At the DFT (r2SCAN) level, Sc5Rh2 (C2/c, no. 15) shows a shear modulus of 22 GPa and a Young's modulus of 60 GPa.

At the DFT (r2SCAN) level, TaIr8As23 (Pm, no. 6) shows a shear modulus of 88 GPa and a Young's modulus of 219 GPa.

At the DFT (r2SCAN) level, KAu3In4 (P4/mmm, no. 123) shows a shear modulus of 14 GPa and a Young's modulus of 39 GPa.

At the DFT (r2SCAN) level, L12 LaSn3 (Pm-3m) shows a shear modulus of 28 GPa and a Young's modulus of 73 GPa. As measured, it has a Young's modulus of 64 GPa (nanoindentation).

According to DFT (r2SCAN), Th5Pd2 (C2/c, no. 15) has a shear modulus of 21 GPa and a Young's modulus of 57 GPa.

According to DFT (r2SCAN), CaLa2Ni6 (P-3m1, no. 164) has a shear modulus of 31 GPa and a Young's modulus of 85 GPa.

According to r²SCAN+rVV10, SnGe3 (P-4m2, no. 115) has a shear modulus of 43 GPa and a Young's modulus of 105 GPa.

At the DFT (r2SCAN) level, BaPt2SnBi (P21/m, no. 11) shows a shear modulus of 23 GPa and a Young's modulus of 63 GPa.

According to r²SCAN+rVV10, monoclinic nickel(II) tungstate has a shear modulus of 78 GPa and a Young's modulus of 204 GPa.

According to r²SCAN+rVV10, Tl2SrO2 (R-3m, no. 166) has a shear modulus of 21 GPa and a Young's modulus of 53 GPa.

At the r²SCAN+rVV10 level, CaNdTe2 (P4/nmm, no. 129) shows a shear modulus of 29 GPa and a Young's modulus of 75 GPa.

According to DFT (r2SCAN), BaSr3Ag4 (Pm, no. 6) has a shear modulus of 14 GPa and a Young's modulus of 36 GPa.

At the DFT (r2SCAN) level, YGa3N4 (Cm, no. 8) shows a shear modulus of 57 GPa and a Young's modulus of 153 GPa.

According to DFT (r2SCAN), spiroffite-type Co2Te3O8 has a shear modulus of 29 GPa and a Young's modulus of 74 GPa.

At the DFT (r2SCAN) level, L21 ScAg2In shows a shear modulus of 29 GPa and a Young's modulus of 78 GPa.

According to DFT (r2SCAN), polar orthorhombic hafnia (Pca21, no. 29) has a shear modulus of 119 GPa and a Young's modulus of 302 GPa. Experiment gives HfO2 (P21/c) a shear modulus of 109.2 GPa (powder, sonic resonance at room temperature). Experiment gives HfO2 (monoclinic, P21/c) a Young's modulus of 246 GPa (ceramic, 298 K).

According to DFT (r2SCAN), Mg2VN3 (Cmc21, no. 36) has a shear modulus of 58 GPa and a Young's modulus of 153 GPa.

At the DFT (r2SCAN) level, TaFeSi2 (Immm, no. 71) shows a shear modulus of 132 GPa and a Young's modulus of 327 GPa.

According to DFT (r2SCAN), Ca2Pt2Ge (C2/c, no. 15) has a shear modulus of 38 GPa and a Young's modulus of 100 GPa.

At the DFT (r2SCAN) level, TmTaC2 (R-3m, no. 166) shows a shear modulus of 177 GPa and a Young's modulus of 424 GPa.

According to r²SCAN+rVV10, CsAuSiS3 (C2/m) has a shear modulus of 8 GPa and a Young's modulus of 20 GPa.

According to DFT (r2SCAN), TmRh6Si4 (P-6m2) has a shear modulus of 98 GPa and a Young's modulus of 256 GPa.

At the r²SCAN+rVV10 level, ScZr7N8 (C2/m, no. 12) shows a shear modulus of 163 GPa and a Young's modulus of 406 GPa.

According to DFT (r2SCAN), Sr7ScRh8Te8O48 (C2, no. 5) has a shear modulus of 48 GPa and a Young's modulus of 125 GPa.

According to DFT (r2SCAN), spinel MgAl5O7N (R3m, no. 160) has a shear modulus of 122 GPa and a Young's modulus of 308 GPa.

According to DFT (r2SCAN), SrAu2In2 (Pnma, no. 62) has a shear modulus of 21 GPa and a Young's modulus of 56 GPa.

According to r²SCAN+rVV10, SrO3 (Aea2, no. 41) has a shear modulus of 21 GPa and a Young's modulus of 58 GPa.

According to DFT (r2SCAN), Ba6PtTi5O18 (P3m1, no. 156) has a shear modulus of 73 GPa and a Young's modulus of 185 GPa.

According to DFT (r2SCAN), HfZrCoAs (P21/m) has a shear modulus of 85 GPa and a Young's modulus of 213 GPa.

At the DFT (r2SCAN) level, Mg4ZnSe5 (Cmc21, no. 36) shows a shear modulus of 19 GPa and a Young's modulus of 51 GPa.

At the DFT (r2SCAN) level, Hg2SeS (P-4m2, no. 115) shows a shear modulus of 13 GPa and a Young's modulus of 35 GPa.

At the r²SCAN+rVV10 level, RhB26N27 (Cm, no. 8) shows a shear modulus of 95 GPa and a Young's modulus of 232 GPa.